Simulation summary

TiAu2 (I4/mmm) by PW91 => density of states within about 0.2 eV of the Fermi level 0.565 states/eV per atom, mean Fermi velocity 2.274 10⁵ m/s, spin polarisation near the Fermi level 40.43 %, largest spin moment on one atom 0.277 μB
(110)-oriented intermetallic LiBeIrCu surface (F$\bar{4}$3m), slab thickness = 9.8 Å by GGA-PBE => work function 3.69 eV
tantalum palladium sulfide Ta$_{2}$PdS$_{6}$, sheet by GGA-PBEsol => work function 5.52 eV
(010)-oriented intermetallic Ir$_{3}$Rh surface (C2/m), slab thickness = 8.1 Å by PET-OMat-S (machine-learned potential) => surface energy 2.74 J/m²
(100)-oriented LaSbTe surface (P4/nmm), slab thickness = 6.6 Å by DFT-LDA (remark: doubtful: it includes the strain energy of another functional's geometry) => surface energy 1.07 J/m²
anti-rutile Ti$_{2}$N by PBE+rVV10L => density of states within about 0.2 eV of the Fermi level 0.491 states/eV per atom
MnC2O6 (#14), ultrathin sheet, 1 layer by r²SCAN+rVV10 => electron affinity 6.84 eV
tungsten oxide WO$_{2}$, sheet by MS2 => ionization potential 6.41 eV
cadmium tin telluride CdSnTe$_{3}$ (R3m), (11$\bar{2}$0) surface plane, slab thickness = 8.7 Å by DFT-LDA => ionization potential 5.00 eV
magnesium cadmium zinc oxide MgCdZn$_{2}$O$_{4}$ (P3m1), neutral Mg vacancy, 32-atom supercell by GGA-PBEsol => mean outward shift of the defect site's first shell of neighbours 0.202 Å, largest shift of a host atom 0.209 Å
Ge2SeS3 (Cm) by r²SCAN+D3(BJ) (remark: doubtful: it includes the strain energy of another functional's geometry) => energy of mixing from GeSe2 and GeS2 in the Ibam structure 2.466 meV/atom
BiSb$_{5}$Te$_{6}$ (P3m1), substitutional I on the Te site (site 1 of 6), 1 of 18 replaced by PBE+D3 (remark: doubtful: it includes the strain energy of another functional's geometry) => substitution energy -0.13 eV
cubic diamond (C), (110) surface plane, 8.8-Å-thick slab passivated with hydrogen by GGA-PBEsol => ionization potential 3.12 eV
TaNbCN (R3m), neutral C vacancy, 28-atom supercell by DFT-LDA => density of states within about 0.4 eV of the Fermi level 0.342 states/eV per atom
barium iridium phosphide BaIr$_{2}$P$_{2}$ (I4/mmm), neutral Ir-on-P antisite defect, 25-atom supercell by r²SCAN => density of states within about 0.4 eV of the Fermi level 0.301 states/eV per atom
zirconium silicide ZrSi$_{2}$ (Cmcm) by PET-OMat-S (machine-learned potential) => volume 16.8 Å³ per atom [observed: volume 16.79 Å³/atom (diffraction)]